Simulation summary

PET-OMat-S (machine-learned potential) predicts that Ti4ZnCoN2 in Amm2 (-2.4% biaxial strain in the (010) plane) (remark: without LO-TO splitting) has a highest optical phonon frequency at Γ of 632 cm^-1. MACE-MPA-0 (machine-learned potential) predicts that δ-Al3Ni2 (-1% uniaxial strain along [11-20]) (remark: without LO-TO splitting) has a highest optical phonon frequency at Γ of 362 cm^-1. r²SCAN predicts that K2LiAlH6 in Fm-3m (at 3 GPa) (remark: without LO-TO splitting) has a highest optical phonon frequency at Γ of 1588 cm^-1. SevenNet-l3i5 (machine-learned potential) predicts that KZn2BO3Cl2 in R32 (remark: without LO-TO splitting) has a highest optical phonon frequency at Γ of 1210 cm^-1. r²SCAN gives NiPtAg2O4 in P2/m (-1.5% uniaxial strain along [010]) (remark: without LO-TO splitting) a highest optical phonon frequency at Γ of 672 cm^-1. r²SCAN gives ZnFeSb in P4/nmm (remark: doubtful: a missing or small moment may come from starting with too little spin, or none; without LO-TO splitting) a highest optical phonon frequency at Γ of 266 cm^-1. GFN1-xTB (tight binding) predicts that Ga4N3As in P3m1 (+3% uniaxial strain along [1-100]) (remark: without LO-TO splitting) has a highest optical phonon frequency at Γ of 460 cm^-1. r²SCAN gives B33 NiTi in Cmcm (remark: without LO-TO splitting) a highest optical phonon frequency at Γ of 256 cm^-1. rVV10 gives SnSeTe in P-3m1 (on the lattice of PtSeTe) (remark: without LO-TO splitting) a highest optical phonon frequency at Γ of 195 cm^-1. HSE06 gives Cd3Zn2Se2Te3 in Imm2 (-2% biaxial strain in the (010) plane) (remark: without LO-TO splitting) a highest optical phonon frequency at Γ of 201 cm^-1. PET-MAD-S 1.6+D3(BJ) (machine-learned potential) predicts that InGa3Te2S2 in P3m1 (remark: without LO-TO splitting) has a highest optical phonon frequency at Γ of 311 cm^-1. r²SCAN predicts that CdZn3W4O16 in P2 (-1% biaxial strain in the (100) plane) (remark: without LO-TO splitting) has a highest optical phonon frequency at Γ of 905 cm^-1. PBEsol predicts that ZrTiAgIn in P4mm (remark: without LO-TO splitting) has a highest optical phonon frequency at Γ of 222 cm^-1. SevenNet-0+D3(BJ) (machine-learned potential) gives SrCaI4 in P2/m (-2% biaxial strain in the (100) plane) (remark: without LO-TO splitting) a highest optical phonon frequency at Γ of 161 cm^-1. PBEsol gives InNiBi in F-43m (remark: without LO-TO splitting) a highest optical phonon frequency at Γ of 145 cm^-1. MACE-MPA-0 (machine-learned potential) predicts that Na2CdI4 in Cmmm (remark: without LO-TO splitting) has a highest optical phonon frequency at Γ of 163 cm^-1. PET-OMat-S (machine-learned potential) gives CaCuIn2 in Cmcm (at 0.5 GPa) (remark: without LO-TO splitting) a highest optical phonon frequency at Γ of 175 cm^-1. LDA predicts that SnBr2I2 in C2/c (at 4.5 GPa) (remark: without LO-TO splitting) has a highest optical phonon frequency at Γ of 256 cm^-1. BEEF-vdW gives Cs4BeAs2 in R-3m (on the lattice of Cs4BeP2) (remark: without LO-TO splitting) a highest optical phonon frequency at Γ of 767 cm^-1. PET-OMAD-S+D3(BJ) (machine-learned potential) predicts that CaZnAsCl in R-3m (remark: without LO-TO splitting) has a highest optical phonon frequency at Γ of 281 cm^-1. r²SCAN gives Ag2ZnSiTe4 in I-4 (remark: without LO-TO splitting) a highest optical phonon frequency at Γ of 334 cm^-1. Measurements on SO2 (Aea2) at ambient pressure find a highest zone-centre phonon of 1322 cm⁻¹ (infrared absorption). rVV10 predicts that SO2 in P212121 (at 4 GPa) (remark: without LO-TO splitting) has a highest optical phonon frequency at Γ of 1227 cm^-1. In the lab, unstrained Lu2C3N6 (R-3c) shows a highest zone-centre phonon of 2080 cm⁻¹ (infrared). PBEsol predicts that Lu2C3N6 in R-3c (+1.6% uniaxial strain along [1-100], other dimensions held) (remark: without LO-TO splitting) has a highest optical phonon frequency at Γ of 2233 cm^-1. MACE-MPA-0 (machine-learned potential) gives CaIrNiP2 in I-4m2 (remark: without LO-TO splitting) a highest optical phonon frequency at Γ of 296 cm^-1. PET-OMAD-S (machine-learned potential) predicts that Y2PtAg in Fm-3m (remark: without LO-TO splitting) has a highest optical phonon frequency at Γ of 177 cm^-1. optB86b-vdW predicts that 1T-HfSe2 in P-3m1 (+3% shear strain between [1-100] and [0001]) (remark: without LO-TO splitting) has a highest optical phonon frequency at Γ of 216 cm^-1. PBEsol gives CSi3 in P-6m2 (remark: without LO-TO splitting) a highest optical phonon frequency at Γ of 746 cm^-1. HSE06+D3 predicts that ZrSe2Cl2 in P-1 (remark: without LO-TO splitting) has a highest optical phonon frequency at Γ of 337 cm^-1. MACE-MPA-0 (machine-learned potential) gives Ti3HfCN3 in I4mm (remark: without LO-TO splitting) a highest optical phonon frequency at Γ of 619 cm^-1. PET-OMat-S (machine-learned potential) predicts that RbCdCl3 in P63/mmc (+0.75% biaxial strain in the (10-10) plane) (remark: without LO-TO splitting) has a highest optical phonon frequency at Γ of 240 cm^-1. PET-OMAD-S (machine-learned potential) predicts that CsLiZnO2 in I-4m2 (remark: without LO-TO splitting) has a highest optical phonon frequency at Γ of 486 cm^-1. HSE06 gives Pb6CdSTe6 in R3m (remark: without LO-TO splitting) a highest optical phonon frequency at Γ of 191 cm^-1.